DFT results

When Sn substituting for Pt in L11 PtCu [R-3m] (1 in 16) is calculated with DFT-r2SCAN, the lattice constant a is 2.736 Å, the lattice constant c is 12.75 Å, the mean distance from the doped site to its 12 nearest neighbours is 2.722 Å and the change in volume per atom is 1.210 %. When TaNbGe [Pnma] is calculated with DFT-r2SCAN, the lattice constant a is 6.803 Å, the lattice constant b is 3.541 Å, the lattice constant c is 8.479 Å, the density is 11.27 g/cm³, the mean distance to the nearest neighbour is 2.621 Å and the shortest distance between two atoms is 2.591 Å. When an O dopant on a Cl site (O_Cl) in double perovskite Cs2NaBiCl6 (1 in 18) is calculated with DFT-HSE06, the lattice constant a is 10.87 Å, the mean distance from the doped site to its 2 nearest neighbours is 2.148 Å and the change in volume per atom is -2.687 %. When a Fe dopant on a Ni site (Fe_Ni) (next to 1 Ge and 11 Ni) in Ni8Ge [No. 139] (1 in 24) is calculated with DFT-r2SCAN, the lattice constant a is 7.427 Å, the lattice constant c is 3.522 Å, the mean distance from the doped site to its 12 nearest neighbours is 2.476 Å and the change in volume per atom is 0.500 %. We ran DFT-r2SCAN on a Te dopant on a Cd site (Te_Cd) in CdO [No. 225] (6.25% Te) and found that its lattice constant a is 4.776 Å, its mean distance from the doped site to its 6 nearest neighbours is 2.250 Å and its change in volume per atom is 3.311 %. We ran DFT-r2SCAN on CaPt7Bi2P2 [No. 139] and found that its lattice constant a is 3.986 Å and its lattice constant c is 29.38 Å. When a N dopant on an O site (N_O) in BaW4O12 [No. 229] (1 in 24) is calculated with DFT-r2SCAN, the lattice constant a is 7.729 Å, the mean distance from the doped site to its 2 nearest neighbours is 1.885 Å and the change in volume per atom is 0.261 %. When AgCuTeO [No. 129] is calculated with DFT-r2SCAN, the lattice constant a is 3.788 Å, the lattice constant c is 10.78 Å, the density is 6.764 g/cm³, the mean distance to the nearest neighbour is 2.421 Å and the shortest distance between two atoms is 1.938 Å. When a Zn dopant on an Ag site (Zn_Ag) in AgNCO [No. 63] (25% Zn) is calculated with r2SCAN+D3(BJ), the lattice constant a is 3.646 Å, the lattice constant b is 10.26 Å, the lattice constant c is 6.108 Å, the mean distance from the doped site to its 2 nearest neighbours is 2.003 Å and the change in volume per atom is -3.497 %. We ran DFT-r2SCAN on a Te dopant on a Bi site (Te_Bi) (site 2 of 2) in SrBiO3 [No. 15] (1 in 8) and found that its lattice constant a is 10.48 Å, its lattice constant b is 6.049 Å, its lattice constant c is 10.48 Å, its mean distance from the doped site to its 6 nearest neighbours is 1.948 Å and its change in volume per atom is 0.339 %. When Zr2TiO6 [No. 136] is calculated with DFT-HSE06, the lattice constant a is 4.762 Å, the lattice constant c is 9.440 Å, the density is 5.062 g/cm³, the mean distance to the nearest neighbour is 1.995 Å and the shortest distance between two atoms is 1.959 Å. We ran DFT-r2SCAN on Te substituting for P in CaZn2P2 [P-3m1] (1 in 12) and found that its lattice constant a is 4.086 Å, its lattice constant c is 6.815 Å, its mean distance from the doped site to its 4 nearest neighbours is 2.786 Å and its change in volume per atom is 3.498 %. When HfZr3Nb [P-1] is calculated with DFT-r2SCAN, the lattice constant a is 3.119 Å, the lattice constant b is 7.699 Å, the lattice constant c is 9.916 Å, the density is 8.224 g/cm³, the mean distance to the nearest neighbour is 2.911 Å and the shortest distance between two atoms is 2.686 Å. When juangodoyite Na2CuC2O6 [P21/c] is calculated with DFT-r2SCAN, the lattice constant a is 5.636 Å, the lattice constant b is 8.074 Å and the lattice constant c is 6.151 Å. In experiments on Na2CuC2O6 (P21/c), a = 5.645, c = 6.171 Å (powder, X-ray diffraction, on the paper's own axes). We ran DFT-r2SCAN on W3Mo5 [No. 25] and found that its lattice constant a is 3.156 Å, its lattice constant b is 4.468 Å and its lattice constant c is 8.932 Å. We ran DFT-r2SCAN on an As dopant on a N site (As_N) (next to 1 Ge and 3 Si) in ZrGe2Si3N8 [No. 44] (1 in 16) and found that its lattice constant a is 5.810 Å, its lattice constant b is 5.979 Å, its lattice constant c is 8.352 Å, its mean distance from the doped site to its 4 nearest neighbours is 2.283 Å and its change in volume per atom is 6.009 %.